First-principles data

* ordered Ta0.5Nb0.5SiC2 [P3m1], -1.5% biaxial strain in the (10-10) plane: LDA volume 11.8 Å³ per atom
* ordered Cd0.2Hg0.6Zn0.2S [R3m]: r2SCAN50 volume 24.0 Å³ per atom
* InYSiGeO7 [P1]: SevenNet-0+D3(BJ) (machine-learned potential) volume 13.1 Å³ per atom
* Sn3ZrSSe7 [P3m1]: HSE06+D3(BJ) volume 24.0 Å³ per atom
* PbCl2 [Fm-3m]: r²SCAN volume 28.6 Å³ per atom; vs lab value: PbCl2 (Pnma): volume = 25.91 Å³/atom (diffraction)
* RhKF6 [R-3]: SevenNet-l3i5 (machine-learned potential) volume 18.7 Å³ per atom
* VNbTa2N4 [Pmm2]: HSE06 volume 10.1 Å³ per atom
* WTiSi3C5 [P3m1], -2.4% uniaxial strain along [11-20]: PBEsol volume 11.2 Å³ per atom
* Ga4B3P7 [R3m]: PET-OMAD-S (machine-learned potential) volume 16.2 Å³ per atom
* Mo2Ti2N3 [I4/mmm]: r2SCAN+SOC volume 10.7 Å³ per atom
* CoRu2Mo [P4/mmm]: r²SCAN volume 13.1 Å³ per atom
* AuSrBaGe [R3m]: HSE06 volume 38.4 Å³ per atom
* ordered MgS0.2Se0.8 [I4/mmm], -1.5% biaxial strain in the (001) plane: PBEsol volume 19.2 Å³ per atom
* SrCa3Te3S [Amm2]: PET-MAD-S 1.6 (machine-learned potential) volume 31.2 Å³ per atom
* Mo5Sc [C2/m], -0.75% biaxial strain in the (001) plane: PBEsol volume 15.7 Å³ per atom
* ordered In0.5Ga0.5P [P3m1], -0.75% uniaxial strain along [1-100]: GFN1-xTB (tight binding) volume 24.0 Å³ per atom
* Al6Co4RhAg [I4/mmm]: PET-OMat-S (machine-learned potential) volume 12.7 Å³ per atom
* TaAg3SSe3 [R3m], -2.25% biaxial strain in the (0001) plane: r²SCAN volume 29.0 Å³ per atom
* ordered ScSb0.2P0.8 [Immm]: r²SCAN volume 20.1 Å³ per atom
* Pb2HgI2Cl2 [Cm]: vdW-DF2 volume 41.9 Å³ per atom
* SnPtCa2 [P4/mmm]: r2SCAN+SOC volume 24.4 Å³ per atom
* ordered Hf0.25Zr0.5Ti0.25O2 [P-42m], +0.5% biaxial strain in the (100) plane: r²SCAN volume 10.9 Å³ per atom
* Sc2BiO2 [I4/mmm]: HSE06 volume 17.1 Å³ per atom
* Pt2LaMgP2 [P-3m1]: HSE06 volume 18.6 Å³ per atom
* Li5AlO4 [P2/m]: WC volume 8.0 Å³ per atom; vs lab value: Li5AlO4 (Pmmn): volume = 9.36 Å³/atom (diffraction)
* Y2SeH4 [R-3m]: MACE-MPA-0 (machine-learned potential) volume 12.7 Å³ per atom
* ordered Mg0.2Cd0.8Se0.2S0.8 [I-4]: r²SCAN volume 25.4 Å³ per atom
* Be2GePbP4 [I-4]: PBEsol volume 18.8 Å³ per atom
* VMoN2 [P-3m1]: PBEsol volume 9.1 Å³ per atom
* ZnCd2MgS3O [Pm]: HSE06 volume 20.6 Å³ per atom
* GeSe [R-3m]: rVV10 volume 25.2 Å³ per atom; vs lab value: GeSe (Pnma): volume = 22.91 Å³/atom (diffraction)
* BaSr3O4 [Cmmm]: MACE-MPA-0 (machine-learned potential) volume 18.6 Å³ per atom